rhombohedral LaAlO3 (R-3c), Fe substituting for Al, 1 in 8 by PBE → total spin moment per cell 5 Bohr magnetons, max. atomic spin moment ms 4.112 Bohr magnetons
wurtzite gallium phosphide (P63mc), V(P)^0, periodic cell with 36 atoms by LDA → average displacement of first-nearest-neighbor atoms away from the defect site -0.187 Å, displacement d_max of the most displaced host atom 0.328 Å
ordered Sn0.5Si0.5O2 (C2221), (110) surface plane, 10.2 Å thick film by HSE06@PBE → computed bandgap 4.3 eV
InSb3Te6, As(Te) (site 5 of 6) in a sheet, on 1 of 12 sublattice sites by PBEsol → energy of substitution 0.7 eV
fergusonite yttrium niobate, (010) surface plane, 16.4 Å thick film by PBE → electron affinity 3.6 eV
gallium aluminum antimonide Ga5AlSb6 (Cm) by PET-MAD-S 1.6 (machine-learned potential) → Voigt–Reuss–Hill shear modulus 27.64 GPa, Hill-averaged Young's modulus 69.84 GPa
scandium iridium silicide Sc4Ir7Si6 (Im-3m), V(Sc)^0, periodic cell with 34 atoms by PBEsol → density of states within about 0.4 eV of the Fermi energy 0.495 states/eV per atom
NaSbO2 (C2/c), (001) surface, 6.6 Å film by HSE06@PBE → computed bandgap 2.7 eV
ordered In0.5Al0.5N (P3m1), Sc(In), on 1 of 9 sublattice sites by PBEsol (remark: doubtful: it includes the strain energy of another functional's geometry) → energy of substitution -3.7 eV
BPC2, (110) film, about 11 Å thick ({112} on the underlying tetragonal axes) by PBEsol → lattice parameter a 4.010 Å, length of lattice vector b 5.722 Å, mean nearest-neighbour (NN) spacing 1.646 Å, thickness d from the bottommost to the topmost atom 10.63 Å
rutile GeO2 (P42/mnm), (001) surface, 4.3 Å film by PBE → electron affinity 6.2 eV
rutile iridium oxide, (100) surface plane, 9.1 Å thick film by PET-OMat-S (machine-learned potential) → surface energy σ 1.8 J/m^2
Cr2SbTe (P-6m2) by r²SCAN → computed bandgap 0.0 eV
PdSeS (P21/c), neutral Pd-on-Se antisite, 24-atom cell, from the pure elements by LDA (remark: doubtful: it includes the strain energy of another functional's geometry) → formation energy E_f 1.5 eV
yttrium tantalate (YTaO4) (I-4m2) by SevenNet-l3i5 (machine-learned potential) → formation enthalpy -3.2 eV per atom [expt.: YTaO4 (M' monoclinic, P2/c): formation enthalpy = -2067 kJ/mol (powder, 298 K, oxide melt solution calorimetry with literature oxide enthalpies)]
α-quartz silica, (0001) surface plane, 9.1 Å thick film by LDA (remark: doubtful: it includes the strain energy of another functional's geometry) → surface energy σ 2.6 J/m^2 [expt.: SiO2 (quartz, P3121): mean surface energy = 0.78 J/m² (powder)]